Simulation summary

formula	symmetry	case	theory	result	observed
NbTeF₂	C2/m	-	r2SCAN+rVV10	mass per unit volume 5.01 g cm⁻³; cohesive energy Ec 4.84 eV/atom; density of states at the Fermi level 0.147 per eV per atom	-
ZrMoO₅	P1̄	-	r2SCAN+rVV10	magnetic moment per atom 0.00 μB per atom	-
Sc₃TiMnP₅	P4/nmm	-	r2SCAN+rVV10	ΔHf -1.17 eV/atom	-
Fe2AlB2	Cmmm	-	DFT-r2SCAN	elastic shear modulus 157 GPa; Young's modulus of elasticity 383 GPa	shear modulus 107.7 GPa (298 K, mechanical resonance), Young's modulus 264.5 GPa (298 K, mechanical resonance)
AlTiMo3N6	P6322	-	DFT-PBEsol	magnetic moment per atom 0.00 μB per atom	-
Ca₂MoO₄	Fd3̄m	double counting: following, bands: pbesol, kelvin: 600	PBEsol+DMFT at 600 K	proportion of states on the magnetic ions at that gap's poorer edge 71 %	-
BaBi₂SnS₆	P2₁/m	-	DFT-r2SCAN	mass per unit volume 5.72 g cm⁻³; cohesive energy Ec 3.59 eV/atom	-
Sc₁₀Ti₁₃N₂₇	Cm	-	DFT-r2SCAN	mass per unit volume 4.39 g cm⁻³; E_compound − E_competing phases 51 meV per atom; cohesive energy Ec 6.47 eV/atom; density of states at the Fermi level 0.08 per eV per atom	-
BeNiHfS₄	P3m1	-	r2SCAN+rVV10	atomic volume 18.1 Å³/atom	-
LiAl(SO3)2·10H2O	P1	-	r2SCAN+rVV10	atomic volume 7.8 Å³/atom	-
Cu₃ZrO₄	P1	-	DFT-r2SCAN	atomic volume 11.6 Å³/atom	-
BaSrBe₄P₄	Cmmm	-	DFT-r2SCAN	magnetic moment per atom 0.00 μB per atom	-